First-principles data

DFT (r2SCAN) predicts that IrFe6Si [P4/mmm, no. 123] has a bulk modulus B0 of 167 GPa.
a learned potential, in random cells that it relaxed and DFT didn't gives Ga2AlSb3 [I-4m2] (pair: Al Ga) a chemical ordering energy from an ML potential on its own optimized structures, without DFT reoptimization of 0.0 meV/atom.
r2SCANh gives CdBeSi2As4 [I-4, no. 82] a magnetic moment of 0.00 μB per atom.
r2SCAN+rVV10 gives ordered CdSe0.2S0.8 [R3m, no. 160] a density of 4.98 g/cc, a formation energy with respect to competing phases of 7 meV/atom and a cohesion energy of 2.93 eV/atom.
HSE06+D3 predicts that AgCuInGaTe4 [I-4] has a magnetic moment of 0.00 μB per atom.
DFT (r2SCAN) gives Al2Ge2O7 [C2/c, no. 15] a high-frequency dielectric constant ε∞ (r2SCAN) of 2.96.
DFT (r2SCAN) gives AlInZnSe4 [I-4, no. 82] a bulk modulus B0 of 39 GPa.
DFT (r2SCAN) predicts that Zn8Cu5 [I-43m, no. 217] has a volume per atom of 12.8 Å3/atom. As measured, it has a volume of 13.46 Å³/atom (diffraction).
DFT (r2SCAN) gives the (103) surface of Hf2TiN [Immm] a surface energy σ of 1.92 J/m².
DFT (r2SCAN) gives Al2BeSiN4 [Pmn21, no. 31] a shear elastic modulus of 149 GPa and a Young's modulus of 364 GPa.
DFT (r2SCAN) gives Pd4Ge [P-1, no. 2] a bulk modulus B0 of 164 GPa.
Boltzmann equation in r2SCAN predicts that lakargiite (calcium zirconate) has an off-diagonal share of the lattice thermal conductivity at 300 K from r2SCAN Boltzmann transport of 15.55 %, a ratio of largest to smallest principal lattice thermal conductivity at 300 K from the phonon Boltzmann equation at the r²SCAN level of 1.14, a lowest directional κL at 300 K (r2SCAN, phonon BTE) of 3.97 W m⁻¹ K⁻¹, a mean fractional phonon linewidth at T = 300 K from r²SCAN Boltzmann transport calculations of 2.83 % and an isotropic average of the lattice thermal conductivity at 300 K at the r2SCAN level of 4.32 W m⁻¹ K⁻¹. Measurements on it find a thermal conductivity of 4.6 W/(m K) (commercial dielectric ceramic grade).
the Boltzmann equation for a metal (r2SCAN, scaled by Ziman's formula, with PBEsol's spin-orbit correction) predicts that Tl3CdLi8 [Cm, no. 8] has a ρph(77 K) from Ziman's formula (r2SCAN, with any SOC correction) of 5.50 μΩ cm.
DFT (r2SCAN) predicts that a wurtzite-stannite MgCu2SiSe4(120) slab has a surface energy σ of 0.26 J/m².
r2SCAN+rVV10 gives Sn2InTe3 [P-3m1, no. 164] a ΔHf of -0.31 eV/atom.
DFT (r2SCAN) predicts that BiSn2Ga [I-42d, no. 122] has a shear elastic modulus of 21 GPa and a Young's modulus of 55 GPa.
DD-RSH-CAM with spin-orbit coupling predicts that BaSr2Y6O12 [P-6] has a calculated bandgap difference (lowest direct − fundamental, DD-RSH-CAM) of 0.00 eV.
r2SCAN+rVV10 predicts that Nb2O13Se4 [Pc, no. 7] has a magnetic moment of 0.00 μB per atom.
r2SCAN+rVV10, harmonic gives Sb3TeSe3 [I-43m, no. 217] a 1D u_rms(Te) at 298 K (r2SCAN+rVV10) of 0.1434 Å.
a thermal average over PBEsol's bands (fitted to HSE06's) gives SnS2 (tin disulfide) [R-3m, no. 166] an electron conductivity effective mass (HSE06) of 0.408 m0.
r2SCAN+rVV10 predicts that the (001) surface of Dy3TlS [Pnma] has a surface energy σ of 1.30 J/m².
DFT (r2SCAN) gives beta-WB [Cmcm] a ΔHf of -0.36 eV/atom. In the lab, WB (tetragonal, I41/amd) shows a formation enthalpy of -66.1 kJ/mol (298 K).
hybrid DFT (HSE06) gives wurtzite MgSe [P63mc] a calculated Eg (direct) of 3.68 eV. In experiments on MgSe (zincblende, F-43m), the band gap is 4.0 eV.
DFT-PBEsol predicts that V3Zn [Pm-3n] has a magnetic moment of 0.00 μB per atom.
DFT (r2SCAN) predicts that a Rh3Ti4(112) slab [I4/mmm, no. 139] has a surface energy σ of 2.03 J/m².
r2SCAN, for the best-conducting or the mean polarisation predicts that Co8Zr3Mg [R3m, no. 160] (remark: above a zero of ε1 at 0.58 eV that is too damped to count) has a lowest plasmon energy (best-conducting or mean polarization) of 15.99 eV.
r2SCANh gives TaTl3O4 [Imm2, no. 44] a ΔHf of -1.77 eV/atom.
DFT (r2SCAN) predicts that LaMnSi2 [Cmcm] has a bulk modulus B0 of 85 GPa.
r2SCAN+DMFT at 600 K with a fixed double counting gives L10 PtNi [P4/mmm, no. 123] (double counting: fixed, kelvin: 600) a spectral weight on magnetic ions normalised to the total at the poorer edge of the DMFT energy gap, assigned 0 if there is no gap or a broad band sets it of 0.00 %.
DFT (r2SCAN) gives an ordered GaSb0.125P0.875(100) slab [F-43m, no. 216] a surface energy σ of 1.00 J/m².
DFT (r2SCAN) predicts that YCrO3 (yttrium chromite) [Pnma, no. 62] has a volume per atom of 10.9 Å3/atom.
Kwant, on bands from HSE06 with spin-orbit coupling predicts that ordered MgSn0.5Ge0.5N2 [Pmn21, no. 31] has a forward peak current density of the tunnel junction of -0.62 log₁₀ of A/cm², an area-specific tunnel resistance at V = 0 of -1.1 log₁₀ of Ω cm² and a tunnel current density J_tun at a reverse voltage of 0.3 V of 1.8 log₁₀ of A/cm².